Crystal & Space group & System & Functional & Remark & Result & measured \\
\hline
tetragonal O$_5$ReY$_2$ & P4/n, no. 85 & - & DFT-r2SCAN & - & theoretical density 7.27 g/cc; formation energy ΔE$_{cp}$ relative to the most competing phases 3 meV atom⁻¹; cohesive energy per atom 6.83 eV per atom & - \\
orthorhombic InNi$_4$Sb & Cmcm, no. 63 & - & r²SCAN+rVV10, for the best-conducting or the mean polarisation & above a zero of ε1 at 0.62 eV that is too damped to count & lowest plasmon energy (best-conducting or mean polarization) 15.92 eV & - \\
tetragonal CoTa$_2$ (001) surface & I4/mcm, no. 140 & no spin & DFT-r2SCAN & - & WF 4.17 eV & - \\
monoclinic In$_2$S$_7$Sn$_3$ & P2$_1$/m, no. 11 & - & r²SCANh & - & volume per atom 23.1 Å3/atom & - \\
Nb3N2 & R-3c & temperature: 300, mass of: N, mass: 35.0 & Boltzmann equation in r²SCAN, with N's mass set to 35 & without scattering by electrons; metallic, and in good metals electrons carry most of the heat; the lattice part leaves out scattering by electrons, so may be too high & orientation-averaged phonon thermal conductivity at room temperature from the Boltzmann transport equation using r²SCAN and a modified mass for one element 31.45 W/m·K; lattice thermal conductivity along the most conductive direction at room temperature (BTE, r2SCAN, atomic mass of one element changed) 31.57 W/m·K; minimum over directions of the lattice thermal conductivity κ$_l$ at room temperature from r2SCAN Boltzmann transport with mass substitution on one element 31.21 W/m·K; r2SCAN-BTE phonon thermal conductivity anisotropy factor (highest/lowest direction) at room temperature after changing the atomic mass of one element 1.01; isotopically pure average lattice thermal conductivity at room temperature (r2SCAN, BTE, one element's mass changed) 31.46 W/m·K; BTE-calculated LTC along the a axis at room temperature using r2SCAN with one element assigned a different mass 31.57 W/m·K & - \\
monoclinic Cu$_2$Se$_3$Si & Cc, no. 9 & - & DFT-r2SCAN & - & volume per atom 20.6 Å3/atom & - \\
Y3U2Ru4 & C2/m & (310) surface & DFT-r2SCAN & - & surface formation energy 1.19 J/m2 & - \\
Ir2SnSi & Pmmn & - & DFT-r2SCAN & - & volume per atom 16.8 Å3/atom & - \\
monoclinic Cl$_4$Nb (001) surface & C2/m, no. 12 & - & r²SCAN+rVV10 & - & VBM depth below vacuum 6.80 eV & - \\
BaGeTeO6 & P-6c2 & - & DFT-HSE06 & - & calculated band gap 5.04 eV & - \\
rhombohedral LiO$_6$V$_3$ & R3, no. 146 & - & DFT-HSE06 & - & calculated band gap 1.19 eV & - \\
FeCo4Ga & C2/m & - & r²SCAN+DMFT at 600 K with a fixed double counting & - & relative change in resistivity for a tenfold reduction in the assumed scattering rate 8 %; paramagnetic PF (DMFT, 600 K) 0.3 μW/(cm K²); κ$_e$(600 K) from paramagnetic DMFT 13.7 W/m·K & - \\
orthorhombic AsBa$_3$Ga$_3$ & Imm2, no. 44 & - & DFT-r2SCAN & - & theoretical density 5.23 g/cc; formation energy ΔE$_{cp}$ relative to the most competing phases 120 meV atom⁻¹; cohesive energy per atom 3.23 eV per atom; Fermi-level density of states 0.40 per eV per atom & - \\
VCrC & P21212 & (112) surface & DFT-r2SCAN & - & surface formation energy 2.88 J/m2 & - \\
infinite-layer BaCuO$_2$ & - & - & DFT-r2SCAN & - & net spin moment 0.00 μ_B/atom & - \\
orthorhombic Ir$_2$Mo & Pnma, no. 62 & - & DFT-r2SCAN & - & theoretical density 18.30 g/cc; formation energy ΔE$_{cp}$ relative to the most competing phases -8 meV atom⁻¹; cohesive energy per atom 6.99 eV per atom; Fermi-level density of states 0.39 per eV per atom & - \\
orthorhombic C$_6$N$_6$O$_3$ (130) surface & P2$_1$2$_1$2$_1$, no. 19 & - & r²SCAN+rVV10 & perhaps lowered by a distortion & surface formation energy 0.07 J/m2 & - \\
tetragonal CdNa$_2$S$_4$Sn & I$\bar{4}$, no. 82 & - & r²SCAN+rVV10 & - & modulus of rigidity (G) 7 GPa; Young modulus 20 GPa & - \\
Fe3CoGa & Cm & - & Meep, on r²SCAN & - & wire-grid polarizer extinction ratio at 248 nm 21.6 dB; wire-grid transmission for the passed polarisation at 248 nm 44 % & - \\
Er5Pt2Tl4 & Pbam & - & DFT-r2SCAN & 4f moments left out & net spin moment 0.00 μ_B/atom & - \\
MgCdSe2 & Pna21 & temperature: 300, bands: hse06, carriers: holes, doping: 19 & strained cells' stresses (r²SCAN+rVV10) & - & longitudinal elastic constant supplied to AMSET 72 GPa & - \\
ScTi2N2 & Immm & - & linear response in r²SCAN & - & r2SCAN electron-phonon coupling strength 0.53 & - \\
tetragonal Pt$_3$Ru & P4/nmm, no. 129 & - & DFT-r2SCAN & - & modulus of rigidity (G) 91 GPa; Young modulus 247 GPa & - \\
monoclinic S$_3$Sn$_4$Te & Pm, no. 6 & - & r²SCAN+rVV10 & - & incompressibility 31 GPa & - \\
tetragonal SiW$_2$ (312) surface & I4/mcm, no. 140 & - & r²SCAN+rVV10 & - & WF 4.65 eV & - \\
monoclinic NiSnSr & P2$_1$/c, no. 14 & - & DFT-r2SCAN & - & incompressibility 47 GPa & - \\
monoclinic AsRuTe & P2$_1$/c, no. 14 & - & r²SCAN+rVV10 & - & incompressibility 137 GPa & - \\
In2SnBi2 & C2/m & - & r²SCAN+rVV10 & - & middle principal plasma frequency normalised by the highest 1; α$_{sol}$ (flat surface) 18 %; light transmittance τ$_v$ of a layer of thickness 200 nm under daylight illumination 0.00 %; LSPR quality factor −ε′/ε″ (λ = 555 nm) 0.80; 555 nm reflectivity 73 %; difference in reflectivity between polarization directions at a wavelength of 555 nm 15 points & - \\
cubic Cu$_4$Se$_4$Ti & P$\bar{4}$3m, no. 215 & - & DFT-r2SCAN & - & incompressibility 72 GPa & - \\
In2VO5 & Pnma & - & DFT-r2SCAN & - & volume per atom 11.7 Å3/atom & volume 11.62 Å³/atom (diffraction) \\
Cu2CoSiO5 & C2/m & - & r²SCAN+U & - & phonon mean free path at 50% cumulative lattice thermal conductivity at room temperature (BTE, r2SCAN+U) 47.4 nm; relative weight of four-phonon processes in the scattering of heat-conducting phonons at room temperature (r2SCAN+U Boltzmann transport) 17.3 % & - \\
Ca3Al2O6 & I4/mmm & - & PBE0 & - & volume per atom 11.5 Å3/atom & Ca3Al2O6 (Pm-3m): volume 13.43 Å³/atom (diffraction) \\